First-principles data

According to MS2, lead metaantimonate (space group P-31m) (pressurized to 2.5 GPa) has an atomic volume of 14.2 Å³/atom. When PbSb2O6 (P-31m) at ambient pressure is measured, the volume is 14.49 Å³/atom (diffraction).
According to DFT-r2SCAN, CdPb4Te2Se3 (space group Cm) has an atomic volume of 31.0 Å³/atom.
At the DFT-PBEsol level, MgSc5Ni3Ag3 (space group Imm2) shows an atomic volume of 17.1 Å³/atom.
At the DFT-r2SCAN level, PbZnSSe (space group R-3m) shows an atomic volume of 22.3 Å³/atom.
According to DFT-r2SCAN, Y2Ga4ScAlN8 (space group Amm2) (under uniaxial strain of -2% in the [001] direction) has an atomic volume of 13.1 Å³/atom.
According to optPBE-vdW, 211 MAX phase Nb2AlC has an atomic volume of 14.8 Å³/atom.
At the DFT-HSE06 level, Mg2BiSbN4 (space group Pmn21) shows an atomic volume of 14.9 Å³/atom.
At the DFT-r2SCAN level, Ag4Mg5Al (space group P4/mmm) shows an atomic volume of 18.2 Å³/atom.
According to PET-OMAD-S (machine-learned potential), Pt7Cu (space group Fm-3m) (under uniaxial strain of -1% in the [111] direction) has an atomic volume of 14.5 Å³/atom. Measurements on unstrained Pt7Cu (Fm-3m) find a volume of 14.77 Å³/atom (diffraction).
At the OFR2 level, ruthenium(IV) oxide (space group P4_2/mnm) shows an atomic volume of 10.4 Å³/atom. When it is measured, the volume is 10.45 Å³/atom (diffraction).
According to HSE06+D3, Si2H2Cl4 (space group P21/c) (at 2 GPa) has an atomic volume of 20.6 Å³/atom.
According to r2SCAN+D3(BJ), Ga2SeS (space group R3m) (+2% biaxial strain in the (0001) plane) has an atomic volume of 23.6 Å³/atom.
At the DFT-r2SCAN level, potassium pentasulfide (space group C2/m) shows an atomic volume of 24.9 Å³/atom. In the lab, K2S5 (P212121) shows a volume of 26.66 Å³/atom (diffraction).
At the DFT-r2SCAN level, YbCo2O4 (space group P2/m) shows an atomic volume of 11.6 Å³/atom.
According to rev-vdW-DF2, Ge4Sb2S7 (space group R-3m) (under uniaxial strain of -3% in the [1-100] direction) has an atomic volume of 21.3 Å³/atom.
According to TPSS, Pb2RuTaO6 (space group P4/mmm) (at 10 GPa) has an atomic volume of 12.4 Å³/atom.
According to HISS, NbAu (space group Pnma) has an atomic volume of 17.5 Å³/atom.
According to vdW-DF2, ZrNi2Zn3 (space group P6/mmm) has an atomic volume of 15.6 Å³/atom.
According to DFT-PBEsol, Ga5As2Sb3 (space group R3m) (+0.75% (0001) biaxial strain) has an atomic volume of 26.5 Å³/atom.
At the DFT-HSE06 level, Li2MgF4 (space group Cmmm) shows an atomic volume of 10.3 Å³/atom.
At the DFT-PBEsol level, ZrIrSi (space group P-62m) shows an atomic volume of 15.7 Å³/atom.
According to SevenNet-l3i5 (machine-learned potential), V2Fe (space group P-3m1) has an atomic volume of 12.3 Å³/atom.
According to HSE06+D3, In3Al3Se2Te4 (space group Cm) (-1% biaxial strain in the (001) plane) has an atomic volume of 31.8 Å³/atom.
At the PET-OMat-S+D3(BJ) (machine-learned potential) level, C2H12F6N6Ti (space group C2/m) shows an atomic volume of 9.7 Å³/atom.
At the PET-MAD-S 1.6 (machine-learned potential) level, NaAgCrO4 (space group I-4) shows an atomic volume of 17.2 Å³/atom.
According to DFT-PBEsol, Sn4CGe3 (space group P3m1) has an atomic volume of 25.1 Å³/atom.
According to optB88-vdW, CrTa4ZrB6 (space group P2/m) has an atomic volume of 12.1 Å³/atom.
According to rMS-RPBEl, HfZr4Hg (space group P4/mmm) has an atomic volume of 22.4 Å³/atom.
According to DFT-r2SCAN, Cs2IrBr5 (space group P4/mmm) has an atomic volume of 37.9 Å³/atom.
At the PET-OMat-S+D3(BJ) (machine-learned potential) level, GeCl2Br2 (space group C2/c) (at 1.5 GPa) shows an atomic volume of 27.9 Å³/atom.
According to rev-vdW-DF2, HZO (space group P-4m2) (+1.2% (001) biaxial strain) has an atomic volume of 11.4 Å³/atom.
At the MACE-MPA-0 (machine-learned potential) level, MnPt5Sb (space group P4/mmm) shows an atomic volume of 17.1 Å³/atom.